{"formula": "hexagonal InMg5", "sg": "P-62m, hexagonal", "case": "+2.4% biaxial strain in the (0001) plane", "xc": "PBE", "remark": "doubtful", "N(E) within ~0.2 eV of EF [states/eV per atom]": 0.423, "strain energy [meV per atom]": 5.021}
{"formula": "orthorhombic Fe4Ni2PdPt", "sg": "Pmm2, orthorhombic", "case": "-4.5% biaxial strain in the (100) plane, other dimensions held", "xc": "PBEsol", "average nearest-neighbor distance [Å]": 2.462, "distance from nickel to the closest atom in its first coordination shell [Å]": 2.445, "longest Ni–neighbour distance in the first coordination sphere [Å]": 2.530}
{"formula": "orthorhombic Na5RbS6", "sg": "Amm2, orthorhombic", "case": "+1.5% biaxial strain in the (010) plane", "xc": "LDA", "cell parameter a [Å]": 5.296, "lattice constant b [Å]": 13.15, "length of lattice vector c [Å]": 7.932, "mass density [g/cm^3]": 2.362, "average nearest-neighbor distance [Å]": 2.493, "distance from sulfur to the closest atom in its first coordination shell [Å]": 2.117}
{"formula": "trigonal Ge2Sc2Te5", "sg": "P-3m1, trigonal", "case": "-0.5% uniaxial strain along [11-20]", "xc": "rev-vdW-DF2", "strain energy [meV per atom]": 0.162, "uniaxial stress (tension positive) [GPa]": -0.333}
{"formula": "rhombohedral FePt", "sg": "R-3m, rhombohedral", "observed": "FePt (P4/mmm): band gap 0 eV (metallic, no gap)", "xc": "optB86b-vdW", "remark": "not the ground state", "calculated VBM–CBM gap [eV]": 0.00}
{"formula": "cubic Cl6CsKTe", "sg": "F-43m, cubic", "xc": "PET-MAD-S 1.6 (machine-learned potential)", "volume [A^3/atom]": 30.9}
{"formula": "In2GaAlO4", "sg": "P-3m1", "xc": "HSE06", "calculated VBM–CBM gap [eV]": 0.00}
{"formula": "rhombohedral ordered GeS0.4Se0.6", "sg": "R-3m, rhombohedral", "xc": "PET-OMat-S (machine-learned potential)", "volume [A^3/atom]": 21.7}
{"formula": "Bi2OSe2", "sg": "P4/nmm", "xc": "PBE+D3(BJ)", "second-order elastic constant C33 [GPa]": 73.13, "second-order elastic constant C44 [GPa]": 11.10}
{"formula": "hexagonal GaInS6Y2", "sg": "P-6m2, hexagonal", "xc": "MACE-MPA-0+D3(BJ) (machine-learned potential)", "volume [A^3/atom]": 23.4}
{"formula": "monoclinic Nb2S5Se2TeW2", "sg": "Pm, monoclinic", "xc": "PBE+D3(BJ)", "volume [A^3/atom]": 19.6}
{"formula": "tetragonal Cu8Mg3Pd", "sg": "P-4m2, tetragonal", "case": "+6.75% shear strain between [100] and [001]", "xc": "revPBE", "N(E) within ~0.4 eV of EF [states/eV per atom]": 0.350}
{"formula": "InAlAsSb", "sg": "Pmm2", "case": "-1% biaxial strain in the (001) plane", "xc": "PBE", "cell parameter a [Å]": 4.301, "lattice constant b [Å]": 4.343, "length of lattice vector c [Å]": 6.246, "mass density [g/cm^3]": 4.817, "average nearest-neighbor distance [Å]": 2.603, "distance from aluminum to the closest atom in its first coordination shell [Å]": 2.535}
{"formula": "trigonal Hg3SeTe2", "sg": "P3m1, trigonal", "case": "-1.2% uniaxial strain along [0001]", "xc": "PBEsol", "strain energy [meV per atom]": 0.890, "uniaxial stress (tension positive) [GPa]": -0.651}
{"formula": "Heusler AlMnPt2", "sg": "Fm-3m, cubic", "case": "on the lattice of MnAu2Al", "xc": "PBEsol", "N(E) within ~0.2 eV of EF [states/eV per atom]": 0.500, "mean Fermi speed [10⁵ m/s]": 6.728, "electron spin polarization in an energy window around EF [%]": -15.52, "largest local magnetic moment (spin contribution) [μ_B]": 3.733}
{"formula": "trigonal ordered In0.5Al0.5As", "sg": "P3m1, trigonal", "xc": "PET-MAD-S 1.6 (machine-learned potential)", "Hill shear modulus [GPa]": 31.56, "modulus of elasticity (Hill average) [GPa]": 81.01, "second-order elastic constant C11 [GPa]": 107.4, "second-order elastic constant C12 [GPa]": 46.32, "second-order elastic constant C13 [GPa]": 30.65, "second-order elastic constant C33 [GPa]": 131.2}
{"formula": "rhombohedral CuNi", "sg": "R-3m, rhombohedral", "case": "on the lattice of IrCu", "xc": "PBEsol", "net spin moment [Bohr magnetons per atom]": 0.15}
{"formula": "orthorhombic ordered Ga0.75Al0.25As", "sg": "Pmm2, orthorhombic", "case": "+1% biaxial strain in the (100) plane", "xc": "PBE", "volume [A^3/atom]": 24.2}
{"formula": "tetragonal Ag2LaLi", "sg": "P4/mmm, tetragonal", "case": "+1.6% uniaxial strain along [110], other dimensions held", "xc": "rSCAN", "N(E) within ~0.2 eV of EF [states/eV per atom]": 0.648, "mean Fermi speed [10⁵ m/s]": 5.273, "strain energy [meV per atom]": 0.969, "uniaxial stress (tension positive) [GPa]": 0.858}
{"formula": "Ni", "observed": "C12 143.2 GPa (single crystal, 303 K, rectangular parallelepiped resonance), Poisson's ratio 0.31 (fcc, 298 K), longitudinal speed of sound 5700 m/s (293 K)", "xc": "PBEsol", "remark": "doubtful", "second-order elastic constant C12 [GPa]": 182.1, "ν_VRH": 0.290, "longitudinal sound speed in the polycrystalline material [km/s]": 6.331}
{"formula": "hcp Mg", "case": "at 4 GPa", "observed": "Mg (P63/mmc) at ambient pressure: melting point 649 °C, or 922 K (99.7% purity)", "xc": "r2SCAN", "N(E) within ~0.2 eV of EF [states/eV per atom]": 0.360, "melting temperature [K]": 1331}
{"formula": "orthorhombic Ga2SeTe3Tl2", "sg": "Pma2, orthorhombic", "xc": "PET-OMat-S (machine-learned potential)", "volume [A^3/atom]": 31.4}
{"formula": "monoclinic Mo3S6Se2W", "sg": "Cm, monoclinic", "case": "+1.5% biaxial strain in the (100) plane", "xc": "r²SCAN+D3(BJ)", "reciprocal of the direction-averaged inverse hole effective mass [mₑ]": 0.713, "strain energy [meV per atom]": 6.755, "mean in-plane stress σ∥ (positive = tensile) [GPa]": 3.953}
{"formula": "rhombohedral MgS2", "sg": "R-3m, rhombohedral", "case": "started as R-3m", "xc": "PBE0", "calculated minimum vertical band gap [eV]": 2.867}